- C₁₆H₂₄Cl₄CuN₂ (space group C2, No. 5): TPSSh computed energy band gap 2.07 eV [measured: optical gap = 2.53 eV (ligand-to-metal charge-transfer edge)]
- CdNb2O6 (space group C2/m), -2.4% biaxial strain in the (001) plane: DFT (PBEsol) 50th-percentile optical transition energy 7.302 eV, elastic strain energy 10.86 meV/atom, average in-plane stress (σxx + σyy)/2 (tensile > 0) -5.355 GPa
- CuAg (space group Pmma): HSE06 hybrid DFT average DOS within approximately ±0.2 eV of the Fermi level 0.263 states/eV per atom
- lead zirconium oxide (space group R3̄c, No. 167): HSE06 hybrid DFT computed energy band gap 3.80 eV
- carbon ditelluride (space group Ibam, No. 72), under 6 GPa pressure: SG4 computed energy band gap 0.00 eV
- CaGeH₆ (space group R3̄, No. 148): DFT (PBEsol) ρ 2.600 g/cm³, mean NN distance 1.762 Å, a-axis length 4.540 Å, c-axis length 12.74 Å, mean distance d_avg of the 6 nearest atoms from the Ca site 2.241 Å
- Cs₂Ba₂PAs (space group P4mm, No. 99): DFT (PBEsol) average volume per atom 42.5 A^3/atom
- Ta₁₁Mo (space group Immm, No. 71): HSE12s computed energy band gap 0.00 eV
- V2Nb2CN (space group P3m1): vdW-DF-C09 average DOS within approximately ±0.2 eV of the Fermi level 0.474 states/eV per atom
- Mg3Lu4Ga (space group P4/mmm): PET-OMAD-S (machine-learned potential) (remark: without LO-TO splitting) highest Γ-point phonon frequency 228 1/cm
- Rh₂CuAl₄ (space group R3̄m, No. 166): MACE-MPA-0 (machine-learned potential) VRH shear modulus G 49.70 GPa, E_VRH 133.8 GPa, c11 250.0 GPa, c12 113.3 GPa, c13 91.13 GPa, c33 221.6 GPa
- ZrRuSi (space group P-62m): HSE06 hybrid DFT computed energy band gap 0.00 eV [measured: band gap = 0 eV (Fe2P type, a metal, no gap)]
- Mg2Pd2Ga (space group Immm): TM average DOS within approximately ±0.2 eV of the Fermi level 0.370 states/eV per atom
- trizinc diarsenide (space group R3̄c, No. 167): DFT (PBEsol) computed energy band gap 0.00 eV [measured: Zn3As2 (α): band gap = 0.93 eV (298 K)]
- tungsten dinitride (space group R3̄m, No. 166): r2SCAN meta-GGA mean NN distance 2.094 Å, a-axis length 3.324 Å, c-axis length 9.185 Å, mean distance d_avg of the 3 nearest atoms from the N site 2.094 Å
- Mg₃Y₂O₆ (space group R3m, No. 160): DFT (PBEsol) (remark: doubtful) directionally averaged hole effective mass (harmonic mean) 2.146 m_e
- chromium monoxide (space group P4₂/mmc, No. 131), (001)-plane biaxial strain: -2.4%: r2SCAN meta-GGA largest atomic spin magnetic moment 3.362 μ_B, elastic strain energy 8.144 meV/atom, average in-plane stress (σxx + σyy)/2 (tensile > 0) -4.402 GPa
- HfTiRh₆In₄ (space group Amm2, No. 38), (001) biaxial strain, ε∥ = +2%, ε⊥ = 0: DFT (PBEsol) computed energy band gap 0.00 eV
- Sc₄CoPd₂Zn (space group R3̄m, No. 166): r2SCAN meta-GGA a-axis length 4.604 Å, c-axis length 22.65 Å, ρ 6.195 g/cm³, mean NN distance 2.746 Å
- indium(II) telluride-I, (100)-plane biaxial strain: -1.6%: DFT (PBEsol) elastic strain energy 3.065 meV/atom, average in-plane stress (σxx + σyy)/2 (tensile > 0) -1.025 GPa
- Ge₆Se₅Te (space group C2/m, No. 12): DFT (PBEsol) E_form -0.22 eV/atom
- WLi₆ (space group Fm3̄m, No. 225): optB88-vdW (remark: doubtful: a missing or small moment may come from starting with too little spin, or none) average DOS within approximately ±0.2 eV of the Fermi level 1.882 states/eV per atom, VRH shear modulus G 14.26 GPa, E_VRH 36.34 GPa, c11 38.31 GPa, c12 21.06 GPa, c44 19.98 GPa
- Zn4S2SeTe (space group P3m1): DFT (PBEsol) (remark: without LO-TO splitting) highest Γ-point phonon frequency 325 1/cm
- C₂₄H₁₆S₂ (space group P2₁/c, No. 14), under 1.5 GPa pressure: HSE06+D3 a-axis length 5.890 Å, cell parameter along the b axis 7.189 Å, c-axis length 18.36 Å, ρ 1.617 g/cm³, mean NN distance 1.200 Å, shortest C nearest-neighbour distance 1.082 Å [measured: C24H16S2 (P21/c): a = 6.148, b = 7.535 Å (single crystal, 293 K, single-crystal X-ray diffraction, on the paper's own axes)]